Simulation summary

| compound | symmetry | system | theory | average volume per atom [Å³ per atom] | observed |
|---|---|---|---|---|---|
| LaCo₂PbSi | I4mm, no. 107 | - | r2SCAN+rVV10 | 18.6 | - |
| LaNiO4 | P-1 | +2% uniaxial strain along [001] | DFT-r2SCAN | 12.9 | - |
| Y₈Si₅C | I-4, no. 82 | - | rMS-RPBEl | 23.6 | - |
| ScHfSnN | P-6m2 | - | SevenNet-0 (machine-learned potential) | 17.1 | - |
| Y₄AlGa₃O₁₂ | P-1, no. 2 | - | DFT-PBEsol | 10.7 | - |
| Ga₃AlN₃As | P3m1, no. 156 | - | r2SCAN+SOC | 13.5 | - |
| La₂S₃ | P-3m1, no. 164 | - | PET-MAD-S 1.6 (machine-learned potential) | 27.0 | La2S3 (Pnma): volume 25.78 Å³/atom (diffraction) |
| In3GaP3As | Amm2 | - | DFT (LDA) | 24.2 | - |
| Y₂Ni₄Ge₂SbAs | Amm2, no. 38 | - | DFT-HSE06 | 16.7 | - |
| PtAl₄ | R-3m, no. 166 | - | PET-OMat-S (machine-learned potential) | 16.1 | - |
| HfRuCuSi₂ | I-4m2, no. 119 | +2.25% isotropic strain within the (001) plane | MACE-MPA-0 (machine-learned potential) | 15.1 | - |
| Ge2TeSe4S2 | C2 | -2% uniaxial strain along [010] | r2SCAN+rVV10 | 23.8 | - |
| Ag3TaSe4 | P-43m | - | DFT-r2SCAN | 30.2 | - |
| TiTaCr₄ | F-43m, no. 216 | - | SCAN+rVV10 | 13.1 | - |
| CsKCl₂ | R-3m, no. 166 | - | DFT-PBEsol | 52.7 | - |
| TaW₂ | Fd-3m, no. 227 | - | DFT-PBEsol | 17.0 | - |
| Mo₈CuAg | P-1, no. 2 | - | PET-OMAD-S (machine-learned potential) | 15.2 | - |
| zinc-blende GaSb | F-43m | +0.8% biaxial strain in the (111) plane | LAK | 31.0 | - |
| Mg₂Zn₃Se₃TeS | Cm, no. 8 | - | PET-OMat-S (machine-learned potential) | 25.3 | - |
| CdSiN₂ | I-42d, no. 122 | at 4 GPa | SCAN+rVV10 | 11.5 | - |
| Hg₂Zn₃S₂Te₃ | R3m, no. 160 | - | DFT-HSE06 | 27.7 | - |
| sinoite (Si₂N₂O) | - | -0.8% isotropic strain within the (100) plane | OFR2 | 11.8 | unstrained Si2N2O (Cmc21): volume 11.81 Å³/atom (diffraction) |
| Ru₂CuZn | P4mm, no. 99 | - | r2SCAN+rVV10 | 12.9 | - |
| Ba₄SbAs | P4/mmm, no. 123 | - | DFT-HSE06 | 43.2 | - |